Computed values

| compound | symmetry | system | theory | average electron effective mass [m₀] | measured |
|---|---|---|---|---|---|
| SrTiO3 (strontium titanium trioxide) | Amm2 | - | DFT (PBEsol) | 0.58 | SrTiO3 (Pm-3m): electron mass = 1.8 mₑ (roughly, a density-of-states mass, at light doping, below 9 K, from the electronic specific heat, on Nb-doped single crystals) |
| BaSrMg2P2H2 | P3m1 | 1 + 1 superlattice | r2SCAN meta-GGA | 0.44 | - |
| SnO (tin(II) oxide) | Pmn2_1 | - | GLLB-SC | 0.36 | - |
| CsAg2IBrCl | Amm2 | (1,1) superlattice | r2SCAN meta-GGA | 0.38 | - |